Task: estimate the PBE+rVV10L result for fcc silver.
Answer: elastic stiffness c44 47.28 GPa, Poisson's ratio (Hill) 0.362, aggregate compressional wave velocity VP 3.723 km s⁻¹, aggregate shear-wave velocity VS 1.733 km s⁻¹ and Debye characteristic temperature from elastic data 224.2 K
Measurements on it find a C44 of 46 GPa (cubic, single crystal, 298 K), a Poisson's ratio of 0.367 (isotropic), a longitudinal speed of sound of 3.704 km/s (isotropic, derived from tabulated elastic moduli), a transverse speed of sound of 1610 m/s (298 K) and a Debye temperature of 215 K (fcc).

Task: estimate the DFT (PBE) result for YSc4N5 (R-3m).
Answer: elastic stiffness c44 139.2 GPa, Poisson's ratio (Hill) 0.197, aggregate compressional wave velocity VP 9.028 km s⁻¹, aggregate shear-wave velocity VS 5.547 km s⁻¹ and Debye characteristic temperature from elastic data 793.4 K

Q: What does r2SCAN meta-GGA give for niobium phosphide (#109)?
A: The elastic stiffness c44 is 109.2 GPa, the Poisson's ratio (Hill) is 0.254, the aggregate compressional wave velocity VP is 7.323 km s⁻¹, the aggregate shear-wave velocity VS is 4.206 km s⁻¹ and the Debye characteristic temperature from elastic data is 552.8 K.
In the lab, NbP (I41md) shows a C44 of 109 GPa (tetragonal non-centrosymmetric, single crystal, 77 K, ultrasound pulse-echo).

Q: What does SevenNet-l3i5 (machine-learned potential) give for Sc2YN3 (P-3m1)?
A: The elastic stiffness c44 is 119.6 GPa, the Poisson's ratio (Hill) is 0.218, the aggregate compressional wave velocity VP is 8.337 km s⁻¹, the aggregate shear-wave velocity VS is 5.006 km s⁻¹ and the Debye characteristic temperature from elastic data is 708.1 K.

Q: What does SevenNet-0 (machine-learned potential) give for Sc₂BGe₂ (#139) (remark: doubtful: it relaxed to a cell whose proportions differ from the given one's by over 8%)?
A: The elastic stiffness c44 is 1.01 GPa and the Poisson's ratio (Hill) is 0.425.

Q: What does r2SCAN meta-GGA give for Sr₂BiFeO₆ (#225) (remark: not the ground state)?
A: The elastic stiffness c44 is 78.10 GPa, the largest local magnetic moment (spin contribution) is 3.850 μ_B, the Poisson's ratio (Hill) is 0.276, the aggregate compressional wave velocity VP is 6.154 km s⁻¹, the aggregate shear-wave velocity VS is 3.424 km s⁻¹ and the Debye characteristic temperature from elastic data is 478.7 K.

Task: estimate the SevenNet-l3i5 (machine-learned potential) result for AgLiTa2O6 (R3).
Answer: elastic stiffness c44 47.73 GPa, Poisson's ratio (Hill) 0.278, aggregate compressional wave velocity VP 4.735 km s⁻¹, aggregate shear-wave velocity VS 2.627 km s⁻¹ and Debye characteristic temperature from elastic data 381.7 K

Q: What does DFT (PBEsol) give for Ge₃S₂Se (#164)?
A: The elastic stiffness c44 is 73.27 GPa, the Poisson's ratio (Hill) is 0.203, the aggregate compressional wave velocity VP is 5.245 km s⁻¹, the aggregate shear-wave velocity VS is 3.201 km s⁻¹ and the Debye characteristic temperature from elastic data is 388.9 K.